DFT results

Task: estimate the DFT (r2SCAN) result for Pd (shear strain of +1.12% between the [110] and [001] directions).
Answer: electron-phonon coupling constant λ 0.396 and electronic mean free path ℓ at 300 K 7.834 nm

Task: estimate the AM05 result for AlCuNi in P3m1, no. 156.
Answer: computed band gap 0.00 eV

Experimentally, ZnS (F-43m) has a volume of 20.51 Å³/atom (diffraction).
Q: What does DFT (PBE) give for zincblende ZnS?
A: The atomic volume is 20.2 Å3/atom.

Task: estimate the DFT (PBE) result for C15 Ni<sub>2</sub>Ca.
Answer: atomic volume 15.6 Å3/atom

Task: estimate the DFT-LDA result for Hf2TiCN2 in P3m1.
Answer: mean density of states in a window of roughly ±0.2 eV centred on E<sub>F</sub> 0.301 states/eV per atom

Task: estimate the GW (G0W0@PBE) result for AlB2P2As in I-4m2 (+0.5% uniaxial strain along [001]).
Answer: computed E<sub>g</sub> (direct) 1.456 eV

Task: estimate the DFT (PBEsol) result for TiZrHf<sub>2</sub>N<sub>4</sub> in I4/mmm, no. 139.
Answer: ΔH<sub>f</sub> -1.88 eV per atom

Q: What does PBE+D3(BJ) give for Al2PSb in P-4m2 (+2% uniaxial strain along [100], other dimensions held)?
A: The strain energy is 3.694 meV per atom and the σ (uniaxial, tension positive) is 2.408 GPa.

In experiments on Nb0.25Ta0.75 (alloy, Im-3m), the Debye temperature is 260 K.
Task: estimate the DFT (PBEsol) result for NbTa<sub>3</sub> in Fm-3m, no. 225.
Answer: polycrystalline longitudinal sound velocity 4.368 km s⁻¹, polycrystalline shear wave velocity 2.029 km s⁻¹ and Debye temperature Θ<sub>D</sub> from the average sound velocity 261.5 K

Task: estimate the DFT (r2SCAN) result for CaGeN2 in R-3m.
Answer: computed E<sub>g</sub> (direct) 2.159 eV

Task: estimate the rev-vdW-DF2 result for TaZrC<sub>2</sub> in P4/mmm, no. 123 (superlattice, 1/1 stacking) (remark: doubtful).
Answer: mean density of states in a window of roughly ±0.4 eV centred on E<sub>F</sub> 0.282 states/eV per atom

Task: estimate the vdW-DF2 result for tetragonal BaO<sub>2</sub> in I4/mmm, no. 139 (-1.2% isotropic strain within the (001) plane).
Answer: strain energy 2.809 meV per atom and average in-plane stress (tensile positive) -2.123 GPa